Q: What does DFT-PBEsol give for zinc-blende cadmium sulfide?
A: The electron effective mass is 0.11 electron masses.
As measured, CdS (phase not stated) has an electron mass of 0.2 m_e (isotropic).

Q: What does DFT-PBEsol give for NbIr (Pmma) (on the lattice of WIr) (remark: doubtful)?
A: The mean Fermi velocity is 4.482 10⁵ m/s.

Q: What does PW91 give for hexagonal TaVCN (P6̄m2, #187)?
A: The density of states within about 0.2 eV of the Fermi level is 0.483 states/eV per atom and the mean Fermi velocity is 4.652 10⁵ m/s.

Task: estimate the DFT-PBEsol result for rhombohedral RbYS₂ (R3̄m, #166) (-1% equibiaxial strain in (0001)).
Answer: bulk modulus 49 GPa

Q: What does DFT-r2SCAN give for cubic TaWMoRu (F4̄3m, #216) (remark: doubtful: it includes the strain energy of another functional's geometry)?
A: The formation energy is -0.10 eV per atom.

Task: estimate the DFT-PBE result for hexagonal AgAl (P6̄m2, #187).
Answer: lowest optical phonon at the zone centre (negative if imaginary) 125.6 cm⁻¹

Task: estimate the PET-OMat-S (machine-learned potential) result for tetragonal MgZn₂SSe₂ (I4̄m2, #119).
Answer: volume 23.5 Å³ per atom

Q: What does DFT-PBEsol give for cubic LaIn₃ (Pm3̄m, #221)?
A: The lattice constant a is 4.704 Å, the density is 7.709 g/cm³ and the mean distance to the nearest neighbour is 3.327 Å.
Measurements on LaIn3 (Pm-3m) find a = 4.739 Å.

Task: estimate the PET-OMAD-S (machine-learned potential) result for wurtzite cadmium selenide.
Answer: elastic constant C44 12.45 GPa, Poisson's ratio (Hill average) 0.373, longitudinal speed of sound in a polycrystal 3.528 km/s, transverse speed of sound in a polycrystal 1.587 km/s and elastic Debye temperature 175.1 K
Experimentally, CdSe (P63mc) has a C44 of 13.17 GPa (hexagonal, single crystal, constant electric field), a Poisson's ratio of 0.37, a longitudinal speed of sound of 3.68 km/s (polycrystal, 295 K, ultrasonic pulse-echo), a transverse speed of sound of 1.59 km/s and a Debye temperature of 181.7 K (at 0 K).

Task: estimate the DFT-PBEsol result for CsCl-type CaTl.
Answer: bulk modulus 37 GPa

Task: estimate the DFT-r2SCAN result for trigonal RuIrAgCu (P3m1, #156).
Answer: elastic constant C13 113.5 GPa, elastic constant C33 303.6 GPa, elastic constant C44 45.76 GPa, Drude plasma energy (mean over directions) 6.294 eV, Drude plasma energy (in the basal plane) 6.822 eV and Drude plasma energy (along c) 5.074 eV

Task: estimate the DFT-r2SCAN result for trigonal WMoC (P3m1, #156).
Answer: resistivity times mean free path, ρλ (mean over directions) 7.867 10⁻¹⁶ Ω m², resistivity times mean free path, ρλ (in the basal plane) 8.951 10⁻¹⁶ Ω m², resistivity times mean free path, ρλ (along c) 6.332 10⁻¹⁶ Ω m², Poisson's ratio (Hill average) 0.278, longitudinal speed of sound in a polycrystal 6.367 km/s and transverse speed of sound in a polycrystal 3.530 km/s

Q: What does DFT (LDA) give for NaI (Fm-3m)?
A: The bulk modulus is 21 GPa.
Experimentally, NaI (Fm-3m) has a bulk modulus of 15.1 GPa (rocksalt, 293 K).

Task: estimate the DFT-PBEsol result for rhombohedral lanthanum aluminate (R3̄c, #167) (pressure: 3 GPa).
Answer: lattice constant a 5.326 Å, lattice constant c 12.98 Å, density 6.681 g/cm³, mean distance to the nearest neighbour 2.007 Å, shortest distance from La to its first shell of neighbours 2.482 Å and longest distance from La to its first shell of neighbours 2.844 Å
Experimentally, LaAlO3 (perovskite, R-3c) at ambient pressure has a density of 6.532 g/cm³ (from unit-cell volume). Experimentally, LaAlO3 (pseudo-cubic perovskite, R-3c) at ambient pressure has a = 3.79 Å (single crystal, pseudo-cubic lattice parameter).

Task: estimate the DFT (LDA) result for AlB2-type hafnium diboride.
Answer: density of states within about 0.4 eV of the Fermi level 0.088 states/eV per atom

Q: What does DFT-PBEsol give for cubic KBa (Pm3̄m, #221)?
A: The density of states within about 0.4 eV of the Fermi level is 1.470 states/eV per atom, the shear modulus (Hill average) is 2.38 GPa, the Young's modulus (Hill average) is 6.39 GPa, the highest zone-centre vibration of the computed cell is 89.91 cm⁻¹, the energy of mixing from K and Ba in the Im-3m structure is 164.3 meV/atom and the Poisson's ratio (Hill average) is 0.341.

Q: What does mBJ give for tetragonal KCdP (P4/nmm, #129) (remark: doubtful)?
A: The hole mass (harmonic mean over directions) is 0.702 m_e.

Task: estimate the DFT-PBE result for B2 PdCu (Pm3̄m, #221) (remark: doubtful).
Answer: density of states within about 0.2 eV of the Fermi level 0.677 states/eV per atom

Q: What does DFT (LDA) give for cristobalite-type boron phosphate (I4̄, #82) (+1.5% equibiaxial strain in (001))?
A: The electron effective mass is 0.67 electron masses.

Task: estimate the DFT-PBEsol result for B4 zinc oxide (pressure: 2 GPa).
Answer: computed smallest direct gap 0.700 eV
Experimentally, ZnO (hexagonal, P63mc) at ambient pressure has a band gap of 3.35 eV.

Q: What does DFT-r2SCAN give for hexagonal molybdenum phosphide (+1.6% [0001] uniaxial strain)?
A: The volume is 14.5 Å³ per atom.
When unstrained MoP (P-6m2) is measured, the volume is 14.35 Å³/atom (diffraction).

Q: What does DFT-PBEsol give for tetragonal TaTiC₂ (P4̄m2, #115)?
A: The phonon-limited resistivity at 300 K is 15.0 μΩ cm.

Task: estimate the PET-OMAD-S (machine-learned potential) result for trigonal CaBGeH (P3m1, #156).
Answer: bulk modulus 81 GPa

Q: What does SevenNet-0+D3(BJ) (machine-learned potential) give for tetragonal ordered Ga₀.₂₅Al₀.₇₅N (I4̄2m, #121) (-3% equibiaxial strain in (100))?
A: The energy relative to the unstrained cell is 15.14 meV/atom and the mean in-plane stress, positive in tension is -7.877 GPa.

Q: What does SevenNet-l3i5 (machine-learned potential) give for SbAuPdSn (P3m1)?
A: The formation energy is -0.31 eV per atom.

Q: What does GW (G0W0 from PBE) give for tetragonal ordered Mg₀.₅Hg₀.₅S (P4̄m2, #115) (-1% equibiaxial strain in (001))?
A: The computed band gap is 1.98 eV.

Q: What does DFT-r2SCAN give for trigonal Rb₂PtSi₂ (P3̄m1, #164)?
A: The formation energy is -0.09 eV per atom.

Task: estimate the PBE0@PBE result for GaBAs2 (R3m) (+0.8% biaxial strain in the (0001) plane).
Answer: computed smallest direct gap 1.656 eV

Q: What does DFT-PBEsol give for rock-salt CaO (Fm-3m) (+1.5% uniaxial strain along [001])?
A: The lowest optical phonon at the zone centre (negative if imaginary) is 235.3 cm⁻¹.

Task: estimate the DFT-PBE result for hexagonal Ti₂CS (P6₃/mmc, #194).
Answer: density of states within about 0.2 eV of the Fermi level 0.249 states/eV per atom

Q: What does DFT-r2SCAN give for hcp hafnium (P6₃/mmc, #194) (pressure: 2 GPa)?
A: The volume is 22.0 Å³ per atom.
Experiment gives Hf (P63/mmc) at ambient pressure a volume of 22.35 Å³/atom (diffraction).

Task: estimate the DFT (LDA) result for tetragonal SnSi₅ (I4̄m2, #119) (-3% equibiaxial strain in (001)) (remark: doubtful: the gap is so narrow that the bands may be crossed or inverted).
Answer: computed smallest direct gap 0.396 eV